Calculated properties

β-BiI (space group C2/m, monoclinic), +1.5% uniaxial strain along [100], other dimensions held by DFT-LDA → hole mass (harmonic mean over directions) 0.749 m_e
ordered Hf0.25Ti0.75O2 (space group Cm, monoclinic) by r2SCAN+rVV10 → hole mass (harmonic mean over directions) 3.175 m_e
hexagonal CsMgCl3 (space group P63/mmc) by WC → hole mass (harmonic mean over directions) 2.314 m_e
CSi2O6 (space group C222, orthorhombic) by SCAN (remark: doubtful) → hole mass (harmonic mean over directions) 2.529 m_e
wurtzite AlSb, +2.25% biaxial strain in the (0001) plane, other dimensions held by AM05 → hole mass (harmonic mean over directions) 0.183 m_e; vs experiment: unstrained AlSb (F-43m): hole mass = 0.39 m_e
Ca3ZnO4 (space group R-3m, rhombohedral) by DFT (PBE) → hole mass (harmonic mean over directions) 0.962 m_e, shear modulus (Hill average) 38.71 GPa, Young's modulus (Hill average) 104.5 GPa, energy relative to the Imm2 structure -49.16 meV/atom, Poisson's ratio (Hill average) 0.350
LiBiO3 (space group R-3c, rhombohedral), at 7.5 GPa by r2SCAN meta-GGA (remark: doubtful) → hole mass (harmonic mean over directions) 2.254 m_e
ordered YSc0.5Ga0.5N2 (space group R3m, rhombohedral), on the lattice of Y2ScInN4 by DFT (PBEsol) → hole mass (harmonic mean over directions) 0.605 m_e
thortveitite-type Cd2V2O7, -3.6% biaxial strain in the (001) plane by DFT (PBEsol) (remark: doubtful) → hole mass (harmonic mean over directions) 1.486 m_e
In2GaAl3N6 (space group P3m1, trigonal) by DFT-LDA (remark: doubtful) → hole mass (harmonic mean over directions) 0.810 m_e
AsSbSe2Te (space group R3m) by MS2 → hole mass (harmonic mean over directions) 0.115 m_e
Sr2InNbN4 (space group C2/m, monoclinic) by DFT (PBE) → hole mass (harmonic mean over directions) 0.483 m_e
Cd5HgS5Se (space group P3m1), at 0.5 GPa by DFT (PBE) → hole mass (harmonic mean over directions) 0.243 m_e
ordered Sc0.5Al0.5N (space group P3m1, trigonal) by LDA (VWN) (remark: doubtful) → hole mass (harmonic mean over directions) 8.125 m_e
ordered Ge1.5Si1.5N4 (space group C2, monoclinic), +1.2% uniaxial strain along [001] by DFT-LDA (remark: doubtful) → hole mass (harmonic mean over directions) 1.361 m_e
SnSSe (space group P-3m1), +0.5% biaxial strain in the (0001) plane by r2SCAN+rVV10 (remark: doubtful) → hole mass (harmonic mean over directions) 0.585 m_e
perovskite YCrO3, +1% biaxial strain in the (100) plane by r2SCAN meta-GGA (remark: not the ground state) → hole mass (harmonic mean over directions) 2.674 m_e, largest spin moment on one atom 2.829 μB, energy relative to the unstrained cell 2.069 meV/atom, mean in-plane stress, positive in tension 3.204 GPa; vs experiment: unstrained YCrO3 (orthorhombic perovskite, Pnma): ordered moment = 2.45 μB (for Cr, 12 K, neutron powder diffraction)
orthorhombic MgSiN2 (space group Pna21, orthorhombic), +1.2% shear strain between [001] and [010] by WC → hole mass (harmonic mean over directions) 1.380 m_e
ordered PbS0.2Se0.4Te0.4 (space group R3m, rhombohedral), +2.4% biaxial strain in the (0001) plane, other dimensions held by optB88-vdW → hole mass (harmonic mean over directions) 0.163 m_e, energy relative to the unstrained cell 11.89 meV/atom, mean in-plane stress, positive in tension 2.366 GPa
Na2BiNbO6 (space group R3) by DFT (PBEsol) → hole mass (harmonic mean over directions) 3.522 m_e
ordered KTa0.5Nb0.5O3 (space group P4/mmm, tetragonal), +1.2% shear strain between [100] and [001] by r2SCAN+rVV10 (remark: doubtful) → hole mass (harmonic mean over directions) 1.616 m_e
Zn2SO (space group Cm, monoclinic), +1.5% shear strain between [001] and [100] by DFT (PBEsol) → hole mass (harmonic mean over directions) 0.428 m_e, energy relative to the unstrained cell 0.338 meV/atom, shear stress 0.474 GPa
GaBP2 (space group R3m, rhombohedral) by DFT-LDA (remark: doubtful: the gap is so narrow that the bands may be inverted) → hole mass (harmonic mean over directions) 0.261 m_e
PbHg3S4 (space group R3m) by DFT (PBEsol) (remark: doubtful: the gap is so narrow that the bands may be inverted) → hole mass (harmonic mean over directions) 0.263 m_e
ordered ScGa0.5Al0.5O3 (space group R3, rhombohedral) by DFT (PBEsol) (remark: doubtful) → hole mass (harmonic mean over directions) 1.074 m_e
ordered Ba0.5Sr0.5HfO3 (space group P4/mmm, tetragonal), +2% uniaxial strain along [110] by GLLB-SC (remark: doubtful) → hole mass (harmonic mean over directions) 1.522 m_e
ordered SnS1.5Se0.5 (space group Pm, monoclinic), +1% biaxial strain in the (100) plane by DFT-LDA → hole mass (harmonic mean over directions) 0.525 m_e, energy relative to the unstrained cell 1.976 meV/atom, mean in-plane stress, positive in tension 1.376 GPa
cubic perovskite CsSnBr3, +1% biaxial strain in the (110) plane, other dimensions held by r2SCAN meta-GGA → hole mass (harmonic mean over directions) 0.075 m_e, energy relative to the unstrained cell 1.018 meV/atom, mean in-plane stress, positive in tension 0.479 GPa
ordered Sn0.5Si0.5O2 (space group P21, monoclinic) by DFT (PBEsol) (remark: doubtful) → hole mass (harmonic mean over directions) 5.378 m_e
NaLaTi2O6 (space group Amm2, orthorhombic), on the lattice of NaLaHf2O6 by DFT (PBE) → hole mass (harmonic mean over directions) 1.449 m_e
Cs2TeSe2 (space group Cmc21, orthorhombic), -0.8% uniaxial strain along [010] by PW91 → hole mass (harmonic mean over directions) 1.632 m_e
MgCdZn2O4 (space group Pmm2), -3% biaxial strain in the (100) plane by DFT-LDA → hole mass (harmonic mean over directions) 0.599 m_e, energy relative to the unstrained cell 14.06 meV/atom, mean in-plane stress, positive in tension -5.731 GPa